C6H6ClN (P21/c): calculated and measured properties

Volume
- calculated, r²SCAN+rVV10: 10.16 Å³/atom
- expt.: 10.88 Å³/atom (200 K, diffraction)